DFT results

| formula | symmetry | theory | remark | computed band gap [eV] | experiment |
|---|---|---|---|---|---|
| LiNb2O5 | P21/c | r2SCANh | - | 1.0 | - |
| Al2V4O9 | No. 165 | DFT-HSE06 | - | 2.2 | - |
| Hf2ZrSb | No. 63 | DFT-r2SCAN | - | 0.0 | - |
| Mg2CdSe3 | No. 9 | DD-r2SCANH with spin-orbit coupling | - | 3.5 | - |
| alpha-tin monosulfide | No. 62 | r2SCAN+rVV10 | - | 1.0 | band gap = 1.05 eV (alpha-SnS, orthorhombic Pnma) |
| AuGaSe2 | No. 122 | DFT-HSE06 | without spin-orbit coupling | 0.1 | - |
| Ca2Ti3O8 | No. 12 | GW (G0W0 from r2SCAN) | - | 5.0 | - |
| KCu2TaSe4 | No. 40 | DD-r2SCANH with spin-orbit coupling | - | 2.9 | - |
| SrSn3S4 | No. 6 | DD-r2SCANH with spin-orbit coupling | - | 1.2 | - |
| KTlO2 | R-3m | DD-r2SCANH with spin-orbit coupling | - | 2.8 | - |
| Ag2MgGeS4 | No. 111 | DFT-HSE06 | - | 1.7 | - |
| Sr4CaO5 | No. 166 | DFT-HSE06 | - | 4.8 | - |
| InSbSe | No. 12 | DFT-HSE06 | - | 0.2 | - |
| Rb2AgRhBr6 | P-3m1 | r2SCAN+rVV10 | - | 1.2 | - |
| inverse spinel Zn2SnO4 | Imma | DD-r2SCANH with spin-orbit coupling | - | 4.0 | - |
| ferroelectric lithium tantalate | No. 161 | PBE0 | - | 6.2 | band gap = 4.7 eV |
| Ti3AlO | Pm-3m | DFT-r2SCAN | - | 0.0 | - |
| Mg2ZnSe2S | No. 36 | DD-r2SCANH with spin-orbit coupling | - | 4.3 | - |
| BaSi7P10 | No. 1 | r2SCAN+rVV10 | - | 0.9 | - |
| Mn2AlCr3S8 | R-3m | DFT-HSE06 | - | 2.3 | - |
| ZnAl2GeN4 | No. 121 | G0W0 with spin-orbit coupling | - | 4.7 | - |
| defect chalcopyrite zinc aluminum telluride | - | G0W0 with spin-orbit coupling | - | 2.7 | - |
| CdPbGeAsP | No. 1 | DFT-HSE06 | - | 0.0 | - |
| orthorhombic palladium diselenide | - | HSE06+D3 | - | 0.5 | band gap = 0.4 eV (distorted pyrite-type orthorhombic) |
| Fe3Ni2 | No. 123 | r2SCAN+rVV10 | - | 0.0 | - |
| In2Se3 | P-3m1 | G0W0 with spin-orbit coupling | - | 0.8 | In2Se3 (α): band gap = 1.35 eV |
| Hg2BeTe3 | No. 9 | DFT-HSE06 | - | 1.2 | - |
| Sc3S4 | No. 65 | DFT-r2SCAN | - | 0.0 | - |
| yttrium hafnate pyrochlore | - | DD-RSH-CAM with spin-orbit coupling | - | 6.0 | - |
| PbFeO(BO3) | No. 62 | r2SCAN+U | - | 2.6 | - |
| SrZn2O3 | Pmn21 | DFT-HSE06 | - | 3.2 | - |
| Rb3LaF6 | P21/c | DFT-r2SCAN | - | 6.8 | - |